Computed values

With DFT-r2SCAN, we obtain for B19 WIr (No. 51) a density of 20.99 g cm⁻³, an energy above the lowest-energy combination of other phases of -26 meV atom⁻¹, a cohesive energy of 7.85 eV/atom and a total DOS at the Fermi energy of 0.59 per eV per atom.
Calculations on the (10-12) BiGaTeO6 surface (No. 163) with r²SCAN+rVV10 yield a surface formation energy of 1.03 J/m^2.
Calculations on ordered Cu2Se2.5S0.5 (No. 59) with DFT-HSE06 yield a calculated band gap of 0.00 eV.
With DFT-HSE06, we obtain for strontium magnesium tin nitride (SrMg3SnN4) (No. 8) a formation energy from the elements of -0.58 eV/atom.
With HSE06+D3, we obtain for lithium zirconium iodide (Li2ZrI6) (No. 148) a formation energy from the elements of -1.20 eV/atom.
Calculations on interstitial N in Er2FeGa8 (P4/mmm) with DFT-r2SCAN (remark: 4f moments left out) yield a single-atom nitrogen binding energy in the host of -0.46 eV, an effective volume of one added nitrogen atom of 10.4 Å3 and a Δμ_tot of the cell upon incorporation of a single N atom of 0.00 μ_B.
With r²SCANh, we obtain for zirconium aluminum nitride (Zr3Al2N) (No. 213) (remark: the magnetic order is undecided) a magnetization M of 0.10 Bohr magnetons per atom.
With DFT-r2SCAN, we obtain for a (331)-oriented surface of cobalt tin boride (Co6Sn2B) (No. 225) a surface formation energy of 1.67 J/m^2.
With r²SCAN+rVV10, we obtain for YIrGe (Pnma) a modulus of rigidity of 74 GPa and a modulus of elasticity of 191 GPa.
Experimentally, Bi3SbO7 (P-1) has a band gap of 2.71 eV (powder, UV-vis diffuse reflectance). Calculations on Bi3SbO7 (P-1) with DFT-HSE06 yield a calculated band gap of 3.50 eV.
Calculations on Bi4Sb2S9 (No. 15) with DD-RSH-CAM with spin-orbit coupling yield a calculated energy by which the lowest direct gap exceeds the band gap with the DD-RSH-CAM functional of 0.25 eV.
Calculations on nickel gallium telluride (NiGa2Te4) (No. 164) with r²SCAN+rVV10 yield a maximum local magnetic moment of 1.09 μ_B, a saturation magnetic polarisation Js of 0.00 T and a ferromagnetic stabilization energy relative to the lowest competing magnetic order of -125 meV per magnetic atom.
With HSEsol, we obtain for SrMg8Hg16Cd7S32 (No. 121) a magnetization M of 0.00 Bohr magnetons per atom.
With HSE06+D3, we obtain for ordered AgIn0.5Al0.5Se2 (No. 82) a calculated band gap of 1.70 eV.
Calculations on barium thulium zinc oxide (BaTm2ZnO5) (No. 62) with DFT-HSE06 (remark: 4f levels left out) yield a calculated Eg (direct) of 4.75 eV and a calculated band gap including spin-orbit coupling of 4.74 eV.
With DFT-r2SCAN, we obtain for Ti4SiN2 (No. 194) a density of 4.75 g cm⁻³, an energy above the lowest-energy combination of other phases of 153 meV atom⁻¹, a cohesive energy of 6.03 eV/atom and a total DOS at the Fermi energy of 0.48 per eV per atom.
Calculations on ilmenite magnesium metastannate with DFT-r2SCAN yield a K0 of 160 GPa.
With DFT-r2SCAN, we obtain for platinum tin osmium sulfide (Pt7Sn8OsS8) (No. 1) a density of 9.81 g cm⁻³, an energy above the lowest-energy combination of other phases of 62 meV atom⁻¹ and a cohesive energy of 4.62 eV/atom.
With DFT-r2SCAN, we obtain for aluminum bismuth antimonide (Al2BiSb) (No. 122) an atomic volume of 30.8 Å3/atom.
Calculations on the (111) surface of B2 ScIr (Pm-3m) with DFT-r2SCAN yield a surface formation energy of 2.32 J/m^2.
Calculations on CZGSe (Cu2ZnGeSe4) (No. 82) with DFT-r2SCAN yield a r2SCAN electronic dielectric constant of 10.33.
With r²SCAN+U, we obtain for magnesium vanadium oxide (Mg2VO3) (No. 71) an atomic volume of 9.6 Å3/atom.
With DFT-r2SCAN, we obtain for a neutral Fe vacancy in L12-ordered Fe3Pt a ΔM_tot per vacancy of -2.56 μ_B.
Calculations on actinium plutonium oxide (Ac6PuO12) (No. 148) with DFT-r2SCAN (remark: the magnetic order is undecided) yield a magnetization M of 0.11 Bohr magnetons per atom.